Task: estimate the rev-vdW-DF2 result for Pb₂NiN₂ in I4/mmm, No. 139.
Answer: cell parameter a 3.844 Å, lattice constant c 11.79 Å, density 9.551 g/cm3, nearest-neighbor distance averaged over all atoms 2.022 Å, shortest Ni–X distance (X in the first shell) 1.750 Å and largest Ni–ligand distance in the first coordination shell 1.750 Å

Task: estimate the DFT (PBEsol) result for a two-dimensional crystal of Hf₃ZrSe₇Te.
Answer: cell parameter a 3.722 Å, b 12.95 Å, nearest-neighbor distance averaged over all atoms 2.668 Å, vertical height h between the lowest and highest atoms 3.492 Å, shortest Hf–X distance (X in the first shell) 2.636 Å and largest Hf–ligand distance in the first coordination shell 2.891 Å

Task: estimate the r2SCAN+rVV10 result for H₂CoO₂ in P3̄m1, No. 164 ((0001) in-plane biaxial strain of -1.5%).
Answer: cell parameter a 3.073 Å, lattice constant c 4.573 Å, density 4.127 g/cm3, nearest-neighbor distance averaged over all atoms 1.189 Å, shortest O–X distance (X in the first shell) 0.968 Å and largest O–ligand distance in the first coordination shell 0.968 Å
Experimentally, unstrained H2CoO2 (brucite type, P-3m1) has a = 3.19, c = 4.66 Å. Experimentally, unstrained H2CoO2 (β, C6 type, P-3m1) has a density of 3.81 g/cm³.

Q: What does DFT (PBEsol) give for NaNO₂ in Imm2, No. 44 (uniaxial strain ∥ [001]: -1.6%)?
A: The cell parameter a is 3.564 Å, the b is 5.429 Å, the lattice constant c is 5.433 Å, the density is 2.180 g/cm3, the nearest-neighbor distance averaged over all atoms is 1.568 Å and the shortest O–X distance (X in the first shell) is 1.266 Å.
In experiments on NaNO2 (Imm2), a = 3.642, b = 5.375, c = 5.653 Å (diffraction, on the paper's own axes). In experiments on unstrained NaNO2 (orthorhombic, Imm2), the density is 2.16 g/cm³.

Q: What does PBE+D3(BJ) give for Al₂S₂Se in P3̄m1, No. 164?
A: The cell parameter a is 3.646 Å, the lattice constant c is 9.550 Å, the density is 2.976 g/cm3 and the nearest-neighbor distance averaged over all atoms is 2.267 Å.

Task: estimate the DFT (PBEsol) result for SnSi₅Ge₆ in Pmm2, No. 25 (uniaxial strain ∥ [010]: +1.5%).
Answer: cell parameter a 3.987 Å, b 12.18 Å, lattice constant c 5.597 Å, density 4.246 g/cm3, nearest-neighbor distance averaged over all atoms 2.428 Å and shortest Ge–X distance (X in the first shell) 2.404 Å

Task: estimate the DFT (PBE) result for TiVC2 in R-3m.
Answer: cell parameter a 2.995 Å, lattice constant c 14.72 Å, density 5.349 g/cm3, nearest-neighbor distance averaged over all atoms 2.108 Å, shortest C–X distance (X in the first shell) 2.095 Å and largest C–ligand distance in the first coordination shell 2.147 Å

Q: What does r2SCAN meta-GGA give for a two-dimensional crystal of W₃MoS₇Te?
A: The cell parameter a is 3.231 Å, the b is 11.13 Å, the nearest-neighbor distance averaged over all atoms is 2.430 Å, the vertical height h between the lowest and highest atoms is 3.610 Å, the shortest Mo–X distance (X in the first shell) is 2.401 Å and the largest Mo–ligand distance in the first coordination shell is 2.421 Å.

Q: What does DFT (PBE) give for Sr₂TiSnO₆ in Fm3̄m, No. 225?
A: The cell parameter a is 8.045 Å, the density is 5.585 g/cm3, the nearest-neighbor distance averaged over all atoms is 2.147 Å, the shortest O–X distance (X in the first shell) is 1.960 Å and the largest O–ligand distance in the first coordination shell is 2.062 Å.

Task: estimate the DFT (PBEsol) result for In₂AlGaO₆ in R3, No. 146 ((0001) in-plane biaxial strain of +1%).
Answer: cell parameter a 5.261 Å, lattice constant c 13.48 Å, density 6.510 g/cm3, nearest-neighbor distance averaged over all atoms 1.968 Å, shortest Ga–X distance (X in the first shell) 1.956 Å and largest Ga–ligand distance in the first coordination shell 2.105 Å

Q: What does DFT (PBE) give for Tb₂Ni₃Si₅ in Ibam, No. 72?
A: The cell parameter a is 9.583 Å, the b is 11.17 Å and the lattice constant c is 5.651 Å.
Experimentally, it has a = 9.544, b = 11.136, c = 5.629 Å (polycrystal, 25 K, neutron powder diffraction just above the Néel point, on the paper's own axes).

Q: What does rev-vdW-DF2 give for WMoTe4 in P-3m1 (-1.5% biaxial strain in the (0001) plane)?
A: The cell parameter a is 3.482 Å, the lattice constant c is 28.39 Å, the density is 8.804 g/cm3, the nearest-neighbor distance averaged over all atoms is 2.725 Å, the shortest W–X distance (X in the first shell) is 2.728 Å and the largest W–ligand distance in the first coordination shell is 2.728 Å.

Task: estimate the DFT (PBEsol) result for BaCaTi₂O₆ in Pm, No. 6 (at 12 GPa).
Answer: cell parameter a 3.827 Å, b 5.444 Å, lattice constant c 5.455 Å, density 5.393 g/cm3, nearest-neighbor distance averaged over all atoms 2.034 Å and shortest Ti–X distance (X in the first shell) 1.876 Å

Task: estimate the r2SCAN meta-GGA result for wolframite-type ScNbO4 in P2/c (-2% biaxial strain in the (001) plane).
Answer: cell parameter a 4.731 Å, b 5.581 Å, lattice constant c 5.187 Å, density 4.897 g/cm3, nearest-neighbor distance averaged over all atoms 1.938 Å and shortest O–X distance (X in the first shell) 1.873 Å

Task: estimate the DFT (PBEsol) result for ordered Mg₀.₂Zn₀.₈O in I4̄m2, No. 119 ((110) in-plane biaxial strain of +3%).
Answer: cell parameter a 3.208 Å, lattice constant c 23.32 Å, density 5.077 g/cm3, nearest-neighbor distance averaged over all atoms 1.981 Å, shortest O–X distance (X in the first shell) 1.975 Å and largest O–ligand distance in the first coordination shell 1.989 Å

Q: What does DFT (PBE) give for a sheet of PbO (remark: doubtful)?
A: The cell parameter a is 4.029 Å.